Calculated properties

compound  symmetry  case  theory  remark  result  measured
LaCuBi2  I4/mmm  -  r²SCAN  -  formation energy -0.62 eV per atom  -
SnSe (dopant: Ag, doping density: 10^15/cm³, growth: 300 °C at anion share 1)  -  -  VASP (PBEsol)  -  log10 of the free hole concentration p in cm⁻³ 19.51; acceptor ionization energy 0.00487 eV; dopant chemical potential relative to saturation -0.478 eV  -
trigonal BiCuTe2  P3m1  -  r2SCAN+rVV10  -  mean atomic volume 29.1 Å3/atom  -
rhombohedral CdI2 (0001) surface  R-3m  -  r2SCAN+rVV10  -  specific surface energy 0.10 J/m²  -
rhombohedral Ba2IrI2  R-3m  -  rev-vdW-DF2  -  formation energy -0.70 eV per atom  -
H3C-Si(O)(O)-CH2-Si-OH dimer configuration at an applied strain of +0.5%  -  -  VASP (PBE, half hole)  -  Si 2p core-level shift of the left atom 2.98 eV; Si 2p binding energy shift of the right atom 1.22 eV  -
beta-Li2SO4  P21/c  -  r²SCAN  -  calculated density 2.24 g/cc; energy relative to competing phases -142 meV atom⁻¹; cohesive energy (E_coh) 4.54 eV per atom  density 2.22 g/cm³ (monoclinic)
orthorhombic SrSnWO5 (001) surface  Pnma  -  r²SCAN  -  specific surface energy 0.24 J/m²  -
beta-ThSi2  -  -  GGA-PBE  -  mean atomic volume 20.5 Å3/atom  volume 20.38 Å³/atom (diffraction)
CsCl-type RhGa (110) surface  -  -  PET-MAD, on a structure that it relaxed and DFT didn't  -  E_ads(O) (MLIP relaxation and energy) 0.64 eV; ΔE_ads of CO (ML potential for both geometry optimisation and energy) -1.66 eV; adsorption energy difference E_ads(O) − E_ads(CO) from MLIP relaxations 2.30 eV  -
monoclinic Ba2AuAl  P2_1/m  -  r²SCAN  -  calculated density 5.81 g/cc; energy relative to competing phases 39 meV atom⁻¹; cohesive energy (E_coh) 3.27 eV per atom; Fermi-level density of states 0.64 per eV per atom  -
hexagonal LaGa2  P6/mmm  -  r²SCAN  -  formation energy -0.82 eV per atom  formation enthalpy -207 kJ/mol, or -0.7151 eV/atom (298.15 K, liquid gallium solution calorimetry)
monoclinic LiCrGe2O6  Cm  -  r2SCAN+U  -  mean atomic volume 9.4 Å3/atom  LiCrGe2O6 (P21/c): volume 10.79 Å³/atom (295 K, diffraction)
C in Al20Ga26B2N48 at −1.5% strain  -  -  HSE (32% exact exchange) with Kumagai-Oba charge correction  -  depth of the (+/−) level 0.512 eV; correlation energy U of the defect center -0.0138 eV  -
triclinic Cs4LiSiO4  P-1  -  GGA-PBE  -  magnetic moment 0.00 μB per atom  -
MgCd3Se4 on GaIn3As4 at +0% strain, cation first  -  -  HSE06 with PBE spin-orbit shift and PBE potential alignment  positive if it keeps its carrier in the second material  VBM offset 1.42 eV; conduction-band offset ΔE_c 0.0403 eV  -
NaW2P3  P63/mmc  (0001) surface  GGA-PBE  -  specific surface energy 0.67 J/m²  -
tetragonal Ba2Ir (100) surface  I4/mcm  -  GGA-PBE  -  WF 2.31 eV  -
rhombohedral ErAuH  R-3m  -  r²SCAN  -  formation energy -0.70 eV per atom  -
monoclinic KTlCO3  C2/c  -  HSE  -  calculated band gap 4.52 eV  -
BAs, doped with 10^19.1 cm⁻³ Be, grown at 900 °C with anion share 0.5  -  -  VASP (PBEsol with hybrid band edges)  an upper limit  decimal logarithm of the compensation charge density in cm⁻³ 12  -
rhombohedral Pd2GaAl  R-3  -  r²SCAN  -  magnetic moment 0.00 μB per atom  -
tetragonal PbMnO3  P4mm  -  r2SCAN+U  -  mean atomic volume 12.1 Å3/atom  -
hexagonal CaCuP (10-11) surface  P6_3/mmc  -  r2SCAN+rVV10  -  specific surface energy 1.45 J/m²  -